{"compound": "tolovkite (IrSbS)", "space_group": "P2_13, #198", "measured": "IrSbS (Pca21): volume = 18.23 Å³/atom (diffraction)", "method": "DFT-r2SCAN", "volume [Å³/atom]": 18.7}